Benchmark for CeIrGe (Pnma)

Volume: lab: 19.52 Å³/atom (diffraction) | calculated: r2SCAN meta-GGA 19.69 Å³/atom